Simulation summary

Within r2SCAN meta-GGA, cubic Cd4Se3S in P-43m is found to have a transverse speed of sound in a polycrystal of 1.714 km/s and an elastic Debye temperature of 189.3 K. P substituting for Se in Mg2SSe in P3m1 (1 in 9) was studied in DFT (PBE), where its net spin moment of the cell equals 1 μB and its largest spin moment on one atom equals 0.263 μB. In the lab, bulk RuSb2 (orthorhombic marcasite-type, Pnnm) shows a smallest direct gap of 0.79 eV (single crystal, along c, infrared reflectivity). The (010) surface of marcasite-type RuSb2 in Pnnm (16.7 Å film) was studied in HSEsol (remark: doubtful: the step to a band edge, which was taken from another method's bands, may not hold here), where its calculated smallest direct gap equals 0.727 eV. A (110)-oriented film of GaAlN2 (~8 Å slab cut parallel to the {100} planes of the cubic parent structure) was studied in r2SCAN meta-GGA, where its electron affinity equals 3.0 eV.